Computed values

GaSbS3 (Pnma) | r²SCAN+rVV10 | bulk modulus B_0 25 GPa
Pd4LaCaSi4 (P4/mmm) | r2SCAN | bulk modulus B_0 121 GPa
OsLa2LiO6 (P21/c) | r2SCAN | bulk modulus B_0 106 GPa
Au2Ca5Sb (I4/mcm) | r2SCAN | bulk modulus B_0 39 GPa
PdCoO3 (R-3) | r²SCAN+U | bulk modulus B_0 190 GPa
RhMg3Y (P21/m) | r2SCAN | bulk modulus B_0 56 GPa
Ga5As3Se3 (Pmm2) | r²SCAN+rVV10 | bulk modulus B_0 54 GPa
GaRu2YC (Cmcm) | r2SCAN | bulk modulus B_0 168 GPa
La2ZnIn (Fm-3m) | r2SCAN | bulk modulus B_0 48 GPa
AuIrLa2 (P21/m) | r2SCAN | bulk modulus B_0 74 GPa
thortveitite-type dicalcium diarsenate | r2SCAN | bulk modulus B_0 88 GPa
InCuY2Se4 (Cmcm) | r²SCAN+rVV10 | bulk modulus B_0 52 GPa
Ti4ScS8 (R-3m) | r2SCAN | bulk modulus B_0 70 GPa
Ag2CoLa3 (Cmmm) | r2SCAN | bulk modulus B_0 49 GPa
PtIr2Rh9 (P4/mmm) | r2SCAN | bulk modulus B_0 297 GPa
dysprosium manganite (P63cm) | r²SCAN+U | bulk modulus B_0 169 GPa; vs measured: DyMnO3 (orthorhombic perovskite, Pnma): bulk modulus = 170 GPa (300 K, synchrotron powder XRD in diamond anvil cell)
FeOF (P21/c) | r²SCAN+U | bulk modulus B_0 127 GPa
V2CrS4 (C2/m) | r2SCAN | bulk modulus B_0 84 GPa
Al2AuMgLa (Imm2) | r2SCAN | bulk modulus B_0 77 GPa
Pd7V3 (C2/m) | r2SCAN | bulk modulus B_0 175 GPa
InNb5 (Cmmm) | r2SCAN | bulk modulus B_0 163 GPa
Ca2MgSbO6 (P21/c) | r2SCAN | bulk modulus B_0 133 GPa
Y2Ru5Ga9 (I4/mmm) | r2SCAN | bulk modulus B_0 152 GPa
SnNb2Ta (P42/mmc) | r2SCAN | bulk modulus B_0 178 GPa
PdNi4Se8 (C2/m) | r2SCAN | bulk modulus B_0 58 GPa
Mo4WSc (C2/m) | r2SCAN | bulk modulus B_0 216 GPa
ScZr2Co3 (P-3m1) | r2SCAN | bulk modulus B_0 127 GPa
TiBa2S4 (Pnma) | r²SCAN+rVV10 | bulk modulus B_0 39 GPa
PtCo4V (P6/mmm) | r2SCAN | bulk modulus B_0 198 GPa
NdB6 (Pm-3m) | r2SCAN | bulk modulus B_0 182 GPa; vs measured: bulk modulus = 205 GPa (200 K, from elastic constants)
Al3RuHf3Ge2 (P-62m) | r2SCAN | bulk modulus B_0 144 GPa
Ni9VGe2 (P4/mmm) | r2SCAN | bulk modulus B_0 222 GPa